Simulation summary

trigonal Al<sub>2</sub>TeO<sub>6</sub> (P-31m), -3% (11-20) biaxial strain by HSE06 -> computed band gap 4.20 eV
KInI3 (R-3) by LDA -> lowest optical phonon at the zone centre (negative if imaginary) 30.18 cm⁻¹
BeTe (F-43m) by M08-SO -> computed smallest direct gap 6.400 eV [measured: smallest direct gap 4.1 eV (zinc blende, 300 K, optical reflection)]
orthorhombic Co<sub>3</sub>GeSi (Cmcm), under biaxial strain of -2.4% in the (001) plane, other dimensions fixed by PBEsol -> net magnetic moment 0.24 μB per atom
monoclinic LaAlHfO<sub>5</sub> (C2/c) by MACE-MPA-0 (machine-learned potential) -> formation energy -3.43 eV per atom
monoclinic BaCaAl<sub>4</sub>O<sub>8</sub> (Pm), -0.75% (100) biaxial strain by PBEsol -> computed smallest direct gap 4.530 eV
rhombohedral HfZrVS<sub>6</sub> (R3), fixed HfZrVSe<sub>6</sub> cell by HSE06+D3(BJ) -> largest spin moment on one atom 1.543 μB
Fe2Mn (C2/m) by PET-OMat-S (machine-learned potential) -> volume 11.2 Å³ per atom
Nb3Co2Rh (Cm) by MS2 -> density of states within about 0.4 eV of the Fermi level 1.029 states/eV per atom
Mg3Pt3Zn2 (Immm) by SevenNet-0 (machine-learned potential) -> bulk modulus 118 GPa
tetragonal Sr<sub>2</sub>NiH<sub>4</sub> (I4/mmm) by PBEsol -> mean electron effective mass 0.36 electron masses
cubic LiSe<sub>2</sub> (Pa-3) by r2SCAN -> density of states within about 0.4 eV of the Fermi level 0.871 states/eV per atom
SrMg2F6 (C2/m) by SevenNet-0 (machine-learned potential) -> volume 14.7 Å³ per atom
Nb8V (I4/mmm), -1.6% uniaxial strain along [001] by r2SCAN -> mean transverse strain 0.582 %
monoclinic AuAgC<sub>4</sub>N<sub>4</sub> (P2/c) by PET-OMAD-S (machine-learned potential) (remark: doubtful: it relaxed to a cell whose proportions differ from the given one's by over 8%) -> shear modulus (Hill average) 7.07 GPa, Young's modulus (Hill average) 18.96 GPa, Poisson's ratio (Hill average) 0.340, longitudinal speed of sound in a polycrystal 2.879 km/s, transverse speed of sound in a polycrystal 1.416 km/s, elastic Debye temperature 176.6 K
Ti3Sn (Pm-3m), +1.2% biaxial strain in the (110) plane by MS-B86bl -> density of states within about 0.2 eV of the Fermi level 1.309 states/eV per atom, mean Fermi velocity 1.813 10⁵ m/s, energy relative to the unstrained cell 3.296 meV/atom, mean in-plane stress, positive in tension 2.765 GPa
rhombohedral La<sub>2</sub>PdCuO<sub>6</sub> (R-3), +1% (0001) biaxial strain by r2SCAN -> volume 12.3 Å³ per atom
tetragonal Rb<sub>2</sub>O<sub>8</sub>IBr (I-4m2), at 7.5 GPa by HSE06 -> computed smallest direct gap 4.729 eV
tetragonal Sc<sub>4</sub>BiTe<sub>2</sub>Se (I4/mmm) by PBEsol -> computed band gap 0.00 eV
monoclinic Zn<sub>2</sub>Pb<sub>2</sub>As<sub>3</sub>P (C2) by AM05 -> density of states within about 0.2 eV of the Fermi level 0.050 states/eV per atom
ScRhH6 (R-3m) by r2SCAN -> density 4.369 g/cm³, mean distance to the nearest neighbour 1.712 Å, lattice constant a 4.208 Å, lattice constant c 11.45 Å, mean distance from the Sc site to its 12 nearest neighbours 2.308 Å
CrSeBr (C2/m) by HSE06 -> hole mass (harmonic mean over directions) 0.933 m_e, largest spin moment on one atom 3.174 μB
Hg2BiSbO6 (R-3) by PBEsol (remark: doubtful: two programs disagree under PBEsol) -> extinction coefficient at 589 nm 0.784
tetragonal Ta<sub>2</sub>MnOs (P4/mmm) by PBEsol+SOC -> density of states within about 0.2 eV of the Fermi level 0.761 states/eV per atom, largest spin moment on one atom 0.335 μB, largest orbital moment on one atom, in size 0.003 μB
Sn (Cmcm) by PBEsol -> volume 26.9 Å³ per atom [measured: Sn (I41/amd): volume 27.05 Å³/atom (diffraction)]
monoclinic AgBSe<sub>2</sub> (C2/c) by r2SCAN -> volume 19.1 Å³ per atom
MgPbP2 (I-42d), +0.8% uniaxial strain along [001] by HSE06 -> lattice constant a 5.935 Å, lattice constant c 11.93 Å, density 4.639 g/cm³, mean distance to the nearest neighbour 2.561 Å, shortest distance from Pb to its first shell of neighbours 2.602 Å, longest distance from Pb to its first shell of neighbours 2.602 Å
orthorhombic PbGe<sub>3</sub>O<sub>8</sub> (Immm) by r2SCAN -> volume 10.5 Å³ per atom
tetragonal Mg<sub>2</sub>CuScSe<sub>4</sub> (I-4), at 6 GPa by GLLB-SC -> hole mass (harmonic mean over directions) 1.719 m_e
monoclinic WIr<sub>3</sub>Co<sub>2</sub> (C2/m), under uniaxial strain of -1.5% in the [001] direction by PBEsol -> longest distance from Ir to its first shell of neighbours 2.740 Å, mean transverse strain 0.540 %
Ag7Au (C2/m), on the lattice of Ag7Cu by HISS -> density of states within about 0.2 eV of the Fermi level 0.197 states/eV per atom
monoclinic NbZr<sub>2</sub>Te<sub>3</sub>SSe<sub>2</sub> (Cm) by PBEsol+DMFT -> largest lasting moment of a d shell in the paramagnet 0.271 μB, largest instantaneous moment of a d shell 1.730 μB, mass enhancement of the quasiparticles 1.113